ordered Sn0.5Si0.5O2 [Imm2, no. 44] was studied in TPSS, where its atomic volume equals 21.6 Å³ per atom.
Au4PF [P-43m, no. 215] was studied in PET-MAD-S 1.6 (machine-learned potential), where its atomic volume equals 22.4 Å³ per atom.
Within SevenNet-l3i5 (machine-learned potential), Cu3Au-type HfRh3 ((001) biaxial strain, ε = -3.6%) is found to have an atomic volume of 15.0 Å³ per atom. As measured, unstrained HfRh3 (Pm-3m) has a volume of 14.96 Å³/atom (diffraction).
Al3P2As [P3m1, no. 156] was studied in PET-OMAD-S (machine-learned potential), where its atomic volume equals 21.2 Å³ per atom.